First-principles data

compound, symmetry, experiment, theory, bulk modulus B0 [GPa]
ZrSiS, "P4/nmm, No. 129", "bulk modulus 141 GPa (tetragonal PbFCl-type, high-pressure synchrotron XRD)", DFT (r2SCAN), 133
AlCaAsO, "P6₃mc, No. 186", -, DFT (r2SCAN), 74
Al₂Pt₂MgCa, "P3̄m1, No. 164", -, DFT (r2SCAN), 80
Pt₃Mg₃Y₂La, "Amm2, No. 38", -, DFT (r2SCAN), 85
PtBiCa₂O₆, "P2₁/c, No. 14", -, DFT (r2SCAN), 141
Ag₄SiO₄, "P4₂/n, No. 86", -, DFT (r2SCAN), 72
WTaSi₄, "C2/m, No. 12", -, DFT (r2SCAN), 212
TaTiSe, "P4/nmm, No. 129", -, r2SCAN+rVV10, 72